Computed values

Task: estimate the PET-OMAD-S (machine-learned potential) result for tetragonal CaLiPb (I4/mmm).
Answer: volume per atom 26.2 A^3/atom
In the lab, CaLiPb (P-6m2) shows a volume of 25.73 Å³/atom (293 K, diffraction).

Q: What does optB88-vdW give for tetragonal TaAg2Cu3 (P4mm)?
A: The volume per atom is 15.2 A^3/atom.

Q: What does PET-OMat-S (machine-learned potential) give for Ca2RhNiZn (Imm2) (at 6 GPa)?
A: The volume per atom is 18.5 A^3/atom.

Task: estimate the DFT-PBEsol result for Na2SnCl4F2 (C2/m).
Answer: volume per atom 21.4 A^3/atom

Q: What does DFT-PBEsol give for blue gold (AuIn2) (uniaxially strained by -1.6% along [111])?
A: The volume per atom is 23.2 A^3/atom.
Experimentally, unstrained AuIn2 (Fm-3m) has a volume of 22.91 Å³/atom (diffraction).

Q: What does PET-OMat-S (machine-learned potential) give for rhombohedral NaPbSeCl (R3m)?
A: The volume per atom is 28.4 A^3/atom.

Task: estimate the DFT-r2SCAN result for tetragonal CdZn5Te6 (P-4m2).
Answer: volume per atom 29.6 A^3/atom

Task: estimate the DFT-r2SCAN result for GaAl3N4 (P-43m) (at 5 GPa).
Answer: volume per atom 10.4 A^3/atom

Task: estimate the HSE06+D3(BJ) result for rhombohedral GeSbSe3 (R-3) (uniaxially strained by +0.5% along [1-100]).
Answer: volume per atom 25.3 A^3/atom

Task: estimate the PET-OMat-S+D3(BJ) (machine-learned potential) result for rhombohedral ordered In0.75Al0.25As (R3m) (uniaxially strained by +1.6% along [11-20]).
Answer: volume per atom 27.2 A^3/atom

Task: estimate the DFT (LDA) result for BaHSI (P63mc).
Answer: volume per atom 30.8 A^3/atom

Task: estimate the DFT-PBEsol result for trigonal Mg2CdZn3O6 (P3m1).
Answer: volume per atom 10.1 A^3/atom

Task: estimate the DFT-HSE06 result for hexagonal diamond Si (P63/mmc).
Answer: volume per atom 20.1 A^3/atom
Experiment gives Si (Fd-3m) a volume of 20.02 Å³/atom (diffraction).

Task: estimate the r2SCAN+SOC result for tetragonal Mg2Sc2Cu3Zn (P-4m2).
Answer: volume per atom 16.3 A^3/atom

Task: estimate the DFT-HSE06 result for hexagonal ordered Si0.5Sn0.5 (P-6m2) (+1.6% isotropic strain within the (0001) plane).
Answer: volume per atom 27.7 A^3/atom

Task: estimate the DFT-PBEsol result for orthorhombic Cr4N (Cmmm) (7.5 GPa).
Answer: volume per atom 9.9 A^3/atom